Computed values

Within r2SCAN, NbAuAl (No. 63) is found to have a formation energy from the elements of -0.40 eV/atom.
Within r2SCAN, Pt2CuAl (No. 139) is found to have a formation energy from the elements of -0.76 eV/atom.
Within r2SCAN, Ba3Hf2Ta2O12 (No. 115) is found to have a formation energy from the elements of -3.46 eV/atom.
NaMgZr2F11 (No. 12) was studied in r2SCAN, where its formation energy from the elements equals -3.89 eV/atom.
CuCl (No. 216) (no spin) was studied in r2SCAN, where its formation energy from the elements equals -0.29 eV/atom. Experiment gives CuCl (zincblende, F-43m) a formation enthalpy of -134.7 kJ/mol (298 K).
Rb2TiF6 (No. 164) was studied in r2SCAN+rVV10, where its formation energy from the elements equals -3.58 eV/atom.
RbScO2 (No. 194) was studied in PBE, where its formation energy from the elements equals -2.65 eV/atom.
Within r2SCAN+U, Cs3NiO2(CO3) (No. 2) is found to have a formation energy from the elements of -1.64 eV/atom.
rock salt SrPo was studied in r2SCAN+rVV10, where its formation energy from the elements equals -1.76 eV/atom.
Within r2SCAN, ThMg2 (No. 227) is found to have a formation energy from the elements of 0.00 eV/atom. Experiment gives ThMg2 (phase not stated) a formation enthalpy of -7.5 kcal/mol (298 K).
HgZnGeS4 (P-42c) was studied in HSE06, where its formation energy from the elements equals -0.50 eV/atom.
Within r2SCAN, U2BC2 (No. 139) is found to have a formation energy from the elements of -0.42 eV/atom.
demicheleite-(Cl) (BiSCl) (No. 62) was studied in r2SCAN+D3, where its formation energy from the elements equals -0.82 eV/atom. Measurements on it find a formation enthalpy of -207.5 kJ/mol (powder, 298 K, decomposition pressure measurements).
KDy(SO4)2 (P-3m1) was studied in r2SCAN, where its formation energy from the elements equals -2.24 eV/atom.
CaBi2I4 (No. 11) was studied in r2SCAN+rVV10, where its formation energy from the elements equals -0.96 eV/atom.
Within r2SCAN+rVV10, BiHgO2I (No. 63) is found to have a formation energy from the elements of -0.80 eV/atom.
Within r2SCAN, Li4B3N3Se2 (No. 155) is found to have a formation energy from the elements of -1.36 eV/atom.
Within r2SCAN, KUOsO6 (No. 129) is found to have a formation energy from the elements of -2.25 eV/atom.
La3CuMn4O12 (No. 155) was studied in r2SCAN+U, where its formation energy from the elements equals -2.58 eV/atom.
Mn3Ni4Be2Tl (No. 139) was studied in r2SCAN+rVV10, where its formation energy from the elements equals -0.22 eV/atom.
KBa2GdSe4 (No. 63) was studied in r2SCAN+rVV10, where its formation energy from the elements equals -2.12 eV/atom.
SbPCl10 (No. 85) was studied in r2SCAN+D4, where its formation energy from the elements equals -0.91 eV/atom.
RaTiO3 (No. 186) was studied in r2SCAN, where its formation energy from the elements equals -3.21 eV/atom.
K3LiPt2O6 (No. 12) was studied in PBE, where its formation energy from the elements equals -1.13 eV/atom.